r2SCANh run on MgAu2Cl4 in P2/m finished: calculated Eg = 3.9 eV
r2SCAN run on Cu3Au-type Mn₃Ge finished: formation energy per atom = -0.1 eV/atom
r2SCAN run on B2 Ba1 Hf1 O6 in R3̄ finished: mean atomic volume = 13 Å3/atom; vs experiment: B2 Ba1 Hf1 O6 (R3c): volume 13.00 Å³/atom (295 K, diffraction)
r2SCAN run on lithium strontium niobium oxide LiSr₂Nb₅O₁₀ in P2₁ finished: formation energy per atom = -2.8 eV/atom
r2SCAN run on As2 K1 P1 Si3 in Pbam finished: shear modulus = 22 GPa, tensile modulus = 53 GPa
r2SCAN run on zirconium molybdenum oxide ZrMo₂O₈ in P4/nnc, (201) face (remark: perhaps lowered by a distortion) finished: surface formation energy = 0.4 J/m²
r2SCAN run on (121)-oriented As8 Ga32 N1 P23 surface in I222 finished: surface formation energy = 1.0 J/m²
r2SCAN run on Th2CmO6 in Immm finished: mean atomic volume = 14 Å3/atom